DFT results

compound	space group	system	theory	remark	result	observed
WSeTe	P6̄m2, No. 187	biaxially strained by -0.5% in the (0001) plane	DFT-LDA	-	theoretical maximum bandgap in the neighbourhood of the Fermi energy 0.673 eV; theoretical occupied-unoccupied gap 0.673 eV	-
In₂Al₄P₃As₃	Cm, No. 8	silicon-on-phosphorus substitution (next to 1 Al and 3 In), Si doping level: 11.1%	r2SCAN meta-GGA	-	theoretical maximum bandgap in the neighbourhood of the Fermi energy 1.501 eV; theoretical occupied-unoccupied gap 0.000 eV	-
WMoS₂Te₂	P3m1, No. 156	arsenic-on-tellurium substitution (next to 3 W), 1 in every 8 substituted	PBE+D3(BJ)	doubtful: the k-mesh, or the interpolation on it, may be too coarse	theoretical maximum bandgap in the neighbourhood of the Fermi energy 0.256 eV	-
MoSSe	P-6m2	under +2% of biaxial strain in the (0001) plane	rSCAN	-	theoretical maximum bandgap in the neighbourhood of the Fermi energy 0.460 eV; theoretical occupied-unoccupied gap 0.460 eV	MoSSe (Janus 1H monolayer, P3m1): optical gap 1.75 eV (monolayer, 77 K, photoluminescence)
Sn3SSe5	-	sheet	vdW-DF2	-	theoretical maximum bandgap in the neighbourhood of the Fermi energy 0.848 eV; theoretical occupied-unoccupied gap 0.848 eV	-
ZnIn2S4	P63mc	-	PBEsol0	-	theoretical maximum bandgap in the neighbourhood of the Fermi energy 1.705 eV; theoretical occupied-unoccupied gap 1.705 eV	band gap 2.29 eV (hexagonal layered, powder, UV-Vis diffuse reflectance)
In₅AlP₆	P4̄m2, No. 115	-	HSE06 hybrid DFT	-	theoretical maximum bandgap in the neighbourhood of the Fermi energy 1.541 eV; theoretical occupied-unoccupied gap 1.541 eV	-
Si₂GeN₄	P2₁/m, No. 11	-	r2SCAN meta-GGA	-	theoretical maximum bandgap in the neighbourhood of the Fermi energy 4.220 eV; theoretical occupied-unoccupied gap 4.220 eV	-
HfZrO4	I41/a	-	DFT-LDA	-	theoretical maximum bandgap in the neighbourhood of the Fermi energy 4.207 eV; theoretical occupied-unoccupied gap 4.207 eV	-
hexagonal La₂O₃	P3̄m1, No. 164	nitrogen-on-oxygen substitution (6-fold site), doped at 1 in 18, biaxially strained by +1.5% in the (0001) plane	HSE06 hybrid DFT	doubtful	theoretical maximum bandgap in the neighbourhood of the Fermi energy 2.070 eV	undoped La2O3 (P-3m1): band gap 6.0 eV (indirect, approximate)
GaAlB₂N₄	P3m1, No. 156	neutral boron antisite on the gallium site, supercell size: 32 atoms	SCAN	-	theoretical maximum bandgap in the neighbourhood of the Fermi energy 4.015 eV; theoretical occupied-unoccupied gap 4.015 eV	-
ZrTi₃O₈	Cmmm, No. 65	neutral missing zirconium atom, supercell size: 48 atoms	HSE06 hybrid DFT	-	theoretical maximum bandgap in the neighbourhood of the Fermi energy 2.455 eV; theoretical occupied-unoccupied gap 0.145 eV; maximum site-projected spin moment 0.495 μB	-